compound & space group & case & functional & result & lab value \\
\hline
ZrTa$_{2}$Mo intermetallic & P2/m & at a pressure of 10 GPa & LDA & density of states within about 0.2 eV of the Fermi energy 1.137 states/eV per atom; average band velocity magnitude at E$_{F}$ 3.764 10⁵ m/s & - \\
cubic PbTiO$_{3}$ & - & cell parameters taken from BaTiO$_{3}$ & PW91 & Voigt-Reuss-Hill Poisson ratio ν$_{VRH}$ 0.267; v$_{L}$ (polycrystal) 5.681 km s⁻¹; v$_{t}$ (polycrystal) 3.205 km s⁻¹; Debye temperature from elastic constants 451.1 K & unstrained PbTiO3 (perovskite, P4mm): Poisson's ratio 0.2 (ceramic, approximate); unstrained PbTiO3 (P4mm): Debye temperature 337 K (polycrystal, calorimetric, specific heat) \\
Ti$_{4}$CN$_{3}$ & C2/m & under biaxial strain of -1% in the (010) plane & GGA-PBE & density of states within about 0.2 eV of the Fermi energy 0.374 states/eV per atom; strain energy 3.693 meV/atom; average in-plane stress (tensile positive) -6.074 GPa & - \\
GeSi5 & I-4m2 & - & GGA-PBEsol & cell volume per atom 20.6 Å³ per atom & - \\
β-GaN & - & - & PBE0@PBE & calculated electronic band gap 3.88 eV & band gap 3.3 eV (cubic) \\
AuSbSSe & R3m & at a pressure of 3 GPa & SevenNet-0 (machine-learned potential) & cell volume per atom 26.4 Å³ per atom & - \\
gallium aluminum phosphide GaAl$_{2}$P$_{3}$ & I-4m2 & under biaxial strain of -1% in the (100) plane & PBE0@PBE & calculated electronic band gap 2.81 eV & - \\
Fe$_{5}$Pt$_{2}$Ni$_{4}$Ag intermetallic & Pmm2 & +0.75% shear deformation between [010] and [001] & MACE-MPA-0 (machine-learned potential) & strain energy 0.250 meV/atom; shear stress τ 0.832 GPa & - \\